## Ga2Cu3Au3 in Pmmm, #47
HSE06 hybrid DFT results
remark: doubtful: it relaxed to a cell whose proportions differ from the given one's by over 8%
theoretical band gap: 0.0 eV

## Al3Ni2Co2Hf in P-4m2, #115
MACE-MPA-0 (machine-learned potential) results
volume: 13 Å³ per atom

## rammelsbergite (NiAs2) in Pnnm, +2.25% biaxial strain in the (001) plane
r2SCAN+rVV10 results
volume: 16 Å³ per atom
observed: unstrained NiAs2 (Pnnm): volume = 16.29 Å³/atom (diffraction)

## HfWS2Te2 in P-3m1, #164, P = 4.5 GPa
rev-vdW-DF2 results
volume: 21 Å³ per atom

## IrCuMo4WTa in Pmm2, #25, biaxial ε_∥ = +1%, (010) plane
MACE-MPA-0 (machine-learned potential) results
energy relative to the unstrained cell: 4.644 meV/atom
mean in-plane stress, positive in tension: 4.703 GPa

## ZrScP2 in Imma, #74
MS-B86bl results
density of states within about 0.4 eV of the Fermi level: 0.334 states/eV per atom

## AlGa2PS3 in Cm, #8
GW (G0W0@r2SCAN) results
theoretical smallest direct gap: 2.672 eV

## SbInPAs in R3m, #160
HSE06 hybrid DFT results
theoretical band gap: 0.0 eV

## PbZrCa2O6 in P21/c, #14
SevenNet-0 (machine-learned potential) results
shear modulus (Hill average): 61.13 GPa
Young's modulus (Hill average): 157.7 GPa
highest zone-centre vibration of the computed cell: 654.5 cm⁻¹
Poisson's ratio (Hill average): 0.290
longitudinal speed of sound in a polycrystal: 5.999 km/s
transverse speed of sound in a polycrystal: 3.264 km/s

## CoYF6 in R-3, #148
rMS-RPBEl results
spin polarisation near the Fermi level: -100 %
largest spin moment on one atom: 3.207 μB

## wurtzite CdO, [11-20] axis strained by +2%, remaining dimensions unchanged
PET-OMat-S (machine-learned potential) results
remark: without LO-TO splitting
top optical phonon: 411 cm⁻¹
observed: unstrained CdO (rocksalt, Fm-3m): highest zone-centre phonon = 262 cm⁻¹ (infrared measurements)

## Mg5Hg3S7Se in P3m1, #156
PBE0@PBE results
theoretical smallest direct gap: 2.202 eV

## MgPbSe2 in Pmmn, #59
r2SCAN+rVV10 results
theoretical smallest direct gap: 1.699 eV

## CdFeGe2As4 in I-4, #82
PBEsol+DMFT results
largest lasting moment of a d shell in the paramagnet: 2.834 μB
largest instantaneous moment of a d shell: 2.961 μB

## CSe2 in Pnma, #62
HSE06 hybrid DFT results
theoretical band gap: 2.7 eV

## Ba2AsTaO6 in Fm-3m
MACE-MPA-0 (machine-learned potential) results
lowest optical phonon at the zone centre (negative if imaginary): -192.3 cm⁻¹

## Zn3Cd3SSe5 in P3m1, #156
r2SCAN meta-GGA results
remark: doubtful: it includes the strain energy of another functional's geometry
energy of formation: -0.8 eV per atom

## Nb6ZnBi2 in P-62m
r2SCAN+SOC results
volume: 20 Å³ per atom

## Nb2Re2STe7 in P3m1
HSE06 hybrid DFT results
density of states within about 0.4 eV of the Fermi level: 0.319 states/eV per atom
largest spin moment on one atom: 0.963 μB

## LiLuO2 in P63/mmc, #194
WC results
energy of formation: -2.8 eV per atom

## RbMnVF6 in P312
r2SCAN meta-GGA results
density: 3.284 g/cm³
mean distance to the nearest neighbour: 2.066 Å
lattice constant a: 5.480 Å
lattice constant c: 5.938 Å
mean distance from the Rb site to its 6 nearest neighbours: 2.801 Å

## PbHgSe2 in Pmc21
MACE-MPA-0 (machine-learned potential) results
lowest optical phonon at the zone centre (negative if imaginary): 14.50 cm⁻¹

## Li2GeO3 in Cmc21, #36
MACE-MPA-0 (machine-learned potential) results
volume: 11 Å³ per atom
observed: volume = 10.66 Å³/atom (diffraction)

## Cu5Pd4 in Immm, #71
HSE06 hybrid DFT results
volume: 13 Å³ per atom